Computed values

Crystal & Space group & Functional & Remark & Result & observed \\
\hline
Mn$_{2}$Sb$_{2}$S$_{5}$ & C2/m, monoclinic & derived from Berry phases for the Born charges (r2SCAN+rVV10) & - & mean Born charge of Sb 5.97 e & - \\
Ba$_{2}$GeAs$_{4}$ & I$\bar{4}$2d, tetragonal & r2SCAN+rVV10 & - & formation energy -0.86 eV/atom & - \\
SiC & Pbca & r²SCAN & - & formation energy -0.21 eV/atom & SiC (β, cubic, F-43m): formation enthalpy = -65.3 kJ/mol (298 K) \\
MoSi$_{2}$ & Cccm, orthorhombic & r²SCAN & without scattering by electrons & lattice thermal conductivity along a at 300 K by the Boltzmann equation in r2SCAN 27.07 W/(m K); lattice thermal conductivity along b at 300 K by the Boltzmann equation in r2SCAN 23.83 W/(m K); lattice thermal conductivity along c at 300 K by the Boltzmann equation in r2SCAN 19.60 W/(m K); mean lattice thermal conductivity with one isotope of each element at 300 K by the Boltzmann equation in r2SCAN 27.22 W/(m K); lattice thermal conductivity in its best direction at 300 K by the Boltzmann equation in r2SCAN 27.07 W/(m K) & MoSi2 (I4/mmm): thermal conductivity = 55.4 W/(m K) (ceramic, 298 K, typical value); MoSi2 (tetragonal, I4/mmm): thermal conductivity = 0.485 W/(cm K) (300 K) \\
Na$_{2}$Ba$_{6}$Pd & Fm$\bar{3}$m, cubic & optB86b-vdW & - & volume 51.9 Å³/atom & - \\
KCo2S2 & I4/mmm & r²SCAN & the magnetic order is undecided & largest atomic moment 2.20 μB; magnetisation 0.00 T; size of the spin polarisation at Fermi level 0.00 %; lead of parallel spins over the best other order -1 meV per magnetic atom & - \\
3R-MoTe2 & R3m & r2SCAN+rVV10 & - & bulk modulus 39 GPa & MoTe2 (P63/mmc): bulk modulus = 39.4 GPa (by x-ray diffraction under pressure, on a powder) \\
MgGe$_{4}$S$_{2}$ & R$\bar{3}$m, rhombohedral & HSE06+D3 & - & formation energy -0.57 eV/atom & - \\